Calculated properties

Within PET-OMAD-S (machine-learned potential), Ru₂SrSe₆ (space group P3̄1m, #162) is found to have an elastic constant C44 of 42.44 GPa, a Poisson's ratio (Hill average) of 0.325, a longitudinal speed of sound in a polycrystal of 4.343 km/s, a transverse speed of sound in a polycrystal of 2.212 km/s and an elastic Debye temperature of 262.6 K.

Within SevenNet-0 (machine-learned potential), Ba2SrZr2TiO9 (space group P-3m1) (remark: without LO-TO splitting) is found to have a highest zone-center phonon of 783 cm-1.

Hg₆Cd₂Sr (space group Immm, #71) was studied in SOGGA, where its density of states within about 0.2 eV of the Fermi level equals 0.336 states/eV per atom.

Within DFT-r2SCAN, Ru₃MnTa₂ (space group P4/mmm, #123) is found to have a calculated band gap of 0.0 eV.

C₁₂H₈O₄S₄ (space group C222₁, #20) (+1.2% isotropic strain within the (001) plane) was studied in BLYP+D3, where its electron effective mass equals 1.98 m_e.

BiCuSr (space group P6̄m2, #187) was studied in DFT-PBEsol, where its formation energy equals -0.5 eV/atom.

Within evGW0@r2SCAN, LaSc3As4Se4 (space group Pm) (+1.5% biaxial strain in the (010) plane) is found to have a calculated band gap of 0.4 eV.

Within DFT-HSE06, AgPdK₅O₂ (space group P4/mmm, #123) (ε_[001] = +1%, uniaxial) is found to have a calculated band gap of 1.0 eV.

MoVS₃Se (space group P3m1, #156) was studied in HSE06+D3(BJ), where its density of states within about 0.4 eV of the Fermi level equals 0.088 states/eV per atom, its spin polarisation near the Fermi level equals -32.62 % and its largest spin moment on one atom equals 1.035 μB.

MgSiCo₂ (space group Fm3̄m, #225) was studied in DFT (LDA), where its formation energy equals -0.4 eV/atom.

Within PET-MAD-S 1.6+D3(BJ) (machine-learned potential), Zn₃MgS₄ (space group P4̄3m, #215) is found to have a longitudinal speed of sound in a polycrystal of 5.569 km/s, a transverse speed of sound in a polycrystal of 2.852 km/s and an elastic Debye temperature of 350.5 K.

Within N12-SX, Cu2GeSe3 (space group Cmc21) (-1.5% biaxial strain in the (010) plane, other dimensions held) is found to have a calculated smallest direct gap of 0.997 eV. Experimentally, unstrained Cu2GeSe3 (Imm2) has a band gap of 0.8 eV (thermal gap).

AuLiKAs (space group R3m, #160) was studied in mBEEF, where its calculated band gap equals 0.0 eV.

Within DFT-PBEsol, Hf2SiGeO8 (space group I-4m2) is found to have a volume of 11 Å³/atom.

Within DFT-r2SCAN, Ni₃TiSi₂ (space group P6̄m2, #187) (fixed VNi₃Si₂ cell) is found to have a mean distance to the nearest neighbour of 2.361 Å and a mean distance from the Ti site to its 11 nearest neighbours of 2.517 Å.

CoIrMo (space group P2₁/m, #11) was studied in MACE-MPA-0 (machine-learned potential), where its lowest optical phonon at the zone centre (negative if imaginary) equals 117.0 cm⁻¹.

Within DFT-PBEsol, Sr2CdPBi (space group P21/m) is found to have a formation energy of -0.8 eV/atom.

Within DFT-HSE06, molybdenum trioxide (space group P6/mmm, #191) (remark: without LO-TO splitting) is found to have a highest zone-center phonon of 847 cm-1. Measurements on MoO3 (orthorhombic alpha, Pnma) find a highest zone-centre phonon of 996 cm⁻¹ (300 K, micro-Raman).

Within DFT-r2SCAN, Ba2AlP2 (space group Cmc21) is found to have a density of 3.940 g/cm³, a mean distance to the nearest neighbour of 2.714 Å, a lattice constant a of 4.202 Å, a lattice constant b of 15.82 Å, a lattice constant c of 9.222 Å and a mean distance from the Al site to its 3 nearest neighbours of 2.390 Å.

WCuO₃F₂ (space group P2₁/m, #11) (at p = 4 GPa) was studied in DFT-r2SCAN, where its longest distance from O to its first shell of neighbours equals 1.896 Å and its change in volume equals -4.351 %.

Within DFT-HSE06, Sm₃LaN₄ (space group Pm3̄m, #221) (ε_[110] = -3.6%, uniaxial) is found to have a magnetic moment of 1.9 μB/atom.

Within DFT-PBEsol, PtZrSi₃ (space group P2/m, #10) is found to have a calculated band gap of 0.0 eV.

Within rVV10, C14H24CoN2O15As4 (space group C2/c) is found to have a largest spin moment on one atom of 2.544 μB.

Within DFT (LDA), In₂Hf₃ (space group R3̄m, #166) (at p = 2 GPa) is found to have a density of states within about 0.2 eV of the Fermi level of 0.944 states/eV per atom.